Simulation summary

La2Ni2In (P4/mbm) by r2SCAN meta-GGA => volume 23 A^3/atom
La2PbSnO6 (P4/mmm) by MACE-MPA-0 (machine-learned potential) => volume 16 A^3/atom
InAlAsSb (R3m, rhombohedral) by PET-OMAD-S (machine-learned potential) => volume 28 A^3/atom
Ag4NiO3 (C2/c) by PBE+U => volume 15 A^3/atom
PtNi3Si4 (Pm, monoclinic), +1.2% (010) biaxial strain by MACE-MPA-0 (machine-learned potential) => volume 13 A^3/atom
In3N2Sb (Imm2) by DFT (PBEsol) => volume 20 A^3/atom
YLuTa2O8 (C2, monoclinic) by DFT (PBEsol) => volume 12 A^3/atom
TbCoSn (Pnma, orthorhombic) by DFT (PBE) => volume 20 A^3/atom
GeHf3C3Sn (R3m, rhombohedral) by DFT (PBEsol) => volume 18 A^3/atom
aluminum nitride by PET-MAD-S 1.6 (machine-learned potential) => volume 10 A^3/atom; vs observed: volume = 10.43 Å³/atom (diffraction)
TiWCo4 (F-43m) by DFT (PBEsol) => volume 12 A^3/atom
Ba2HgB2O6 (R-3m, rhombohedral) by DFT (PBEsol) => volume 14 A^3/atom